Compound	Space group	Case	Functional	Remark	Result	experiment
tetragonal CaP2PdRh	I-4m2	-	r2SCAN	-	ρ_ab (phonon-limited, 300 K) 54.70 μΩ-cm; phonon-limited resistivity along the c axis at 300 K 15.30 μΩ-cm; e-ph coupling constant 0.413; 300 K electron mean free path 7.864 nm	-
WRe2S2Se4	Cm	-	r2SCAN	doubtful: it includes the strain energy of another functional's geometry	E_f -0.4 eV per atom	-
monoclinic HfMo2Si2Zr	Cm	on the lattice of HfZrTa2Si2	r2SCAN	-	e-ph coupling constant 0.264; 300 K electron mean free path 5.117 nm	-
tetragonal AlAs4AuGa2	I-42m	-	HSE06	-	mean density of states in a window of roughly ±0.2 eV centred on E_F 0.353 states/eV per atom; elastic modulus C11 61.17 GPa; elastic modulus C12 82.60 GPa; elastic modulus C13 61.90 GPa; elastic modulus C33 112.0 GPa; elastic modulus C44 26.65 GPa	-
monoclinic Al5Cu3	P2/m	-	HSE06	-	theoretical electronic band gap 0.0 eV	-
CuAu-type NiPt	-	-	EAM (force field)	-	mean atomic volume 13 Å3/atom	-
Rb2Pb2STe2	C2/m	-	LDA	-	mean atomic volume 37 Å3/atom	-
CsGeO6I	P312	-	PBEsol	-	theoretical electronic band gap 2.6 eV	-
orthorhombic Al2As3Ga2Sb	Amm2	-	PBEsol	-	B_0 65 GPa	-
tetragonal RhTi4Zr	P4/mmm	-	PET-OMat-S (machine-learned potential)	-	B_0 111 GPa	-
hexagonal I2Sr	P-62m	-	r2SCAN	-	mean atomic volume 39 Å3/atom	I2Sr (Pbca): volume 41.45 Å³/atom (diffraction)
orthorhombic Co4SnY	Cmmm	-	r²SCAN+rVV10	-	theoretical electronic band gap 0.0 eV	-